Calculated properties

We ran hybrid DFT (HSE06) on trirutile-type NiTa$_{2}$O$_{6}$ and found that its energy of formation is -2.65 eV/atom. We ran revPBE on C49 ZrSi$_{2}$ and found that its energy of formation is -0.64 eV/atom. Measurements on it find a formation enthalpy of -159.4 kJ/mol (orthorhombic, 298 K). When Ba$_{3}$Er$_{2}$P$_{4}$S$_{16}$ in Pbcn, orthorhombic is calculated with BLYP, the energy of formation is -1.19 eV/atom. When Sn2P2Se6 in P21/c is calculated with HSEsol, the energy of formation is -0.29 eV/atom. When C15 NbCo2 in Fd-3m is calculated with vdW-DF2, the energy of formation is -0.14 eV/atom. Experimentally, NbCo2 (Fd-3m) has a formation enthalpy of -13.7 kcal/mol (298 K). When Tl$_{2}$Hg$_{3}$Te$_{4}$ in C2/c, monoclinic is calculated with revPBE (remark: it relaxed far from the starting structure), the energy of formation is -0.18 eV/atom. When pyrite-type MnTe2 in Pa-3 is calculated with r2SCAN0, the energy of formation is -0.62 eV/atom. In experiments on MnTe2 (Pa-3), the formation enthalpy is -124.7 kJ/mol (powder, 298 K, EMF with liquid electrolyte). We ran MS2 on Ta$_{4}$AlC$_{3}$ MAX phase and found that its energy of formation is -0.49 eV/atom. When Cr$_{5}$Si$_{3}$ in I4/mcm, tetragonal is calculated with rVV10, the energy of formation is -0.22 eV/atom. Measurements on it find a formation enthalpy of -64 kcal/mol (298 K). We ran rVV10 on CaZn$_{2}$N$_{2}$ in P$\bar{3}$m1, trigonal and found that its energy of formation is -0.47 eV/atom. We ran vdW-DF2 on α-BiFeO$_{3}$ and found that its energy of formation is -1.46 eV/atom. When θ-CuAl2 in I4/mcm is calculated with DFT-PBE, the energy of formation is -0.16 eV/atom. In the lab, it shows a formation enthalpy of -40.2 kJ/mol (θ). We ran r2SCAN0 on NaYbS$_{2}$ in R$\bar{3}$m, rhombohedral and found that its energy of formation is -2.15 eV/atom. When alpha-KHF$_{2}$ in I4/mcm, tetragonal is calculated with B3LYP, the energy of formation is -2.40 eV/atom. Measurements on it find a formation enthalpy of -927.7 kJ/mol (298.15 K). When tetragonal TlSe in I4/mcm is calculated with r2SCAN+rVV10, corrected for spin-orbit coupling, the energy of formation is -0.33 eV/atom. When TlSe (I4/mcm) is measured, the formation enthalpy is -14.57 kcal/mol, or -0.3159 eV/atom (298 K). When AlAs is calculated with r2SCAN+D4, the energy of formation is -0.61 eV/atom. In the lab, it shows a formation enthalpy of -27.8 kcal/mol (298 K). When EuB$_{6}$ in Pm$\bar{3}$m, cubic is calculated with optB86b-vdW, the energy of formation is -0.50 eV/atom. We ran LAK on AgTaO$_{3}$ in R3c, rhombohedral and found that its energy of formation is -2.37 eV/atom. We ran rVV10 on Sc$_{3}$CrO$_{6}$ in R$\bar{3}$, rhombohedral and found that its energy of formation is -3.37 eV/atom. We ran DFT-PBE on orthorhombic Ag$_{8}$SiS$_{6}$ (remark: it relaxed far from the starting structure) and found that its energy of formation is -0.20 eV/atom. We ran hybrid DFT (HSE06) on thiospinel FeCr$_{2}$S$_{4}$ and found that its energy of formation is -1.03 eV/atom. When it is measured, the formation enthalpy is -566.8 kJ/mol (daubreelite, 298.15 K). When cubic perovskite KNbO$_{3}$ is calculated with DFT-PBE, the energy of formation is -2.51 eV/atom. Measurements on KNbO3 (orthorhombic perovskite, Amm2) find a formation enthalpy of -1336 kJ/mol (powder, 298 K, oxide melt solution calorimetry with thermochemical cycle). When KCu$_{4}$AsS$_{4}$ in P2$_{1}$, monoclinic is calculated with DFT (r2SCAN), the energy of formation is -0.47 eV/atom. When KFeO$_{2}$ in Pbca, orthorhombic is calculated with r2SCAN0, the energy of formation is -1.99 eV/atom. When it is measured, the formation enthalpy is -691 kJ/mol (298 K, thermochemical tables).